| Crystal | Space group | System | expt. | Method | Remark | Result |
|---|---|---|---|---|---|---|
| SnZn$_{3}$Pt$_{3}$Sb | Pmm2, No. 25 | (100) biaxial strain, ε = +0.75% | - | DFT (PBE) | - | volume 18 Å³/atom |
| calcium chromate(VI) | I4$_{1}$/amd, No. 141 | - | - | LAK | - | calculated bandgap 2.5 eV |
| AlY$_{2}$As$_{3}$ | P$\bar{6}$m2, No. 187 | - | - | PET-MAD-S 1.6 (machine-learned potential) | - | volume 23 Å³/atom |
| CaTa2O6 | Fm-3m | - | - | SevenNet-0 (machine-learned potential) | - | K$_{0}$ 203 GPa |
| ordered Ba$_{0.5}$Sr$_{0.5}$ZrO$_{3}$ | Cmmm, No. 65 | - | - | MACE-MPA-0 (machine-learned potential) | - | volume 15 Å³/atom |
| SnIn$_{2}$Li | Fm$\bar{3}$m, No. 225 | - | - | MACE-MPA-0 (machine-learned potential) | doubtful: the cell is unstable against strain in DFT | elastic modulus C$_{11}$ 31.36 GPa; elastic modulus C$_{12}$ 38.10 GPa; elastic modulus C$_{44}$ 2.89 GPa |
| ordered Mg$_{0.25}$Cd$_{0.5}$Zn$_{0.25}$O | P3m1, No. 156 | - | - | SevenNet-0+D3(BJ) (machine-learned potential) | - | elastic modulus C$_{44}$ 20.78 GPa; isotropic Poisson ratio (VRH) 0.391; polycrystalline longitudinal sound velocity 5.074 km/s; v$_{t}$ (polycrystal) 2.145 km/s; Debye temperature from elastic constants 297.9 K |
| AlNbTiC | P$\bar{6}$m2, No. 187 | ordered P$\bar{6}$m2 structure with 33% unlike-atom pairs | - | DFT (PBEsol) | - | volume 14 Å³/atom |
| Ti3IrSi4 | Pm | -2.25% uniaxial strain along [100] | - | DFT (r2SCAN) | - | lattice constant a 4.801 angstrom; length of lattice vector b 3.776 angstrom; lattice parameter c 6.279 angstrom; ρ$_{calc}$ 6.540 g/cc; average nearest-neighbor distance 2.453 angstrom; shortest Si nearest-neighbour distance 2.402 angstrom |
| manganese metatitanate-II | - | under 8 GPa pressure | MnTiO3 (R3c) at ambient pressure: ordered moment 3.9 μB (for Mn, at 2 K, by neutron diffraction) | TPSS | - | highest spin magnetic moment among all atomic sites 3.942 Bohr magnetons |
| NiIrMn$_{6}$N$_{2}$ | P4/mmm, No. 123 | - | - | LDA (VWN)+SOC | - | D(E) averaged from about 0.2 eV below to about 0.2 eV above E$_{F}$ 1.166 states/eV per atom |
| W3Mn | R-3m | - | - | vdW-DF-C09 | - | magnetic moment 0.3 μB/atom |
| BaTeF$_{6}$ | Fdd2, No. 43 | uniaxially strained by -2% along [010] | - | DFT (r2SCAN) | - | electron band mass 3.44 m_0 |
| MgAgZnGe | F-43m | - | - | optB88-vdW | - | D(E) averaged from about 0.2 eV below to about 0.2 eV above E$_{F}$ 0.454 states/eV per atom; mean Fermi velocity ⟨v$_{F}$⟩ 9.869 10⁵ m/s |
| ordered Sn$_{0.5}$Si$_{0.25}$Ge$_{0.25}$O$_{2}$ | P1, No. 1 | - | - | PET-MAD-S 1.6 (machine-learned potential) | - | volume 18 Å³/atom |
| ZrGe3O8 | Cmmm | - | - | DFT (LDA) | - | Debye temperature from elastic constants 688.1 K |
| lithium bromide | P6$_{3}$/mmc, No. 194 | (10$\bar{1}$0) biaxial strain, ε = -3% | unstrained LiBr (NaCl structure, Fm-3m): static permittivity 13.54 (350 K) | PBE+D2 | - | static ε$_{r}$ 6 |
| PbAuNd | P6$_{3}$mc, No. 186 | - | - | DFT (PBEsol) | - | volume 25 Å³/atom |
| ordered Hf$_{0.5}$Zr$_{0.5}$Ge$_{0.5}$Si$_{0.5}$S$_{4}$ | I$\bar{4}$, No. 82 | - | - | HSE06@PBE | - | calculated E$_{g}$^dir 1.585 eV |
| GaIn$_{4}$N$_{2}$As$_{3}$ | R3m, No. 160 | - | - | LAK | - | D(E) averaged from about 0.2 eV below to about 0.2 eV above E$_{F}$ 0.114 states/eV per atom |
| CdSnSbBi | Pmm2 | -3% biaxial strain in the (100) plane | - | DFT (LDA) | doubtful: it relaxed to a cell whose proportions differ from the given one's by over 8% | E(ε) − E(0) 10.77 meV per atom; mean in-plane stress σ$_{∥}$ (positive = tensile) -2.241 GPa |
| γ-GaSe | R3m | - | GaSe (P63/mmc): volume 24.24 Å³/atom (diffraction) | DFT (LDA) | - | volume 24 Å³/atom |
| LiTlCrF6 | P-3 | - | - | PBE+U | - | lattice constant a 5.759 angstrom; lattice parameter c 8.640 angstrom |
| Heusler Ni$_{2}$MnGe | Fm$\bar{3}$m, No. 225 | uniaxially strained by +1.5% along [001] | - | optB88-vdW | - | D(E) averaged from about 0.2 eV below to about 0.2 eV above E$_{F}$ 0.688 states/eV per atom; mean Fermi velocity ⟨v$_{F}$⟩ 3.890 10⁵ m/s; degree of spin polarisation around E$_{F}$ -26.22 %; highest spin magnetic moment among all atomic sites 3.258 Bohr magnetons |
| AlAu | Fd$\bar{3}$m, No. 227 | - | - | revPBE | - | volume 18 Å³/atom |
| WHfO$_{5}$ | I4mm, No. 107 | - | - | PET-OMat-S (machine-learned potential) | - | volume 20 Å³/atom |
| CaMnF4 | I4/mcm | -2.4% biaxial strain in the (001) plane | - | SevenNet-l3i5 (machine-learned potential) | - | volume 13 Å³/atom |
| Ga$_{2}$ZnLa$_{2}$Li | P$\bar{6}$m2, No. 187 | - | - | WC | - | D(E) averaged from about 0.2 eV below to about 0.2 eV above E$_{F}$ 1.243 states/eV per atom |
| Na$_{3}$HF$_{2}$ | C2/m, No. 12 | +1.6% strain along the [100] axis, no transverse cell relaxation | - | PET-OMAD-S (machine-learned potential) | - | E(ε) − E(0) 0.724 meV per atom; axial stress under uniaxial loading (tensile positive) 1.107 GPa |
| Ga4TeSe3 | P3m1 | +1% biaxial strain in the (0001) plane, other dimensions held | - | r2SCAN+rVV10 | - | reciprocal of the direction-averaged inverse hole effective mass 0.189 m_0 |
| Mo2Se3Te | - | sheet | - | DFT (PBEsol) | - | calculated E$_{g}$^dir 1.332 eV |
| H$_{2}$PbCo$_{2}$As$_{2}$O$_{10}$ | C2/m, No. 12 | - | - | LAK | doubtful: it includes the strain energy of another functional's geometry | heat of formation -1.4 eV atom⁻¹ |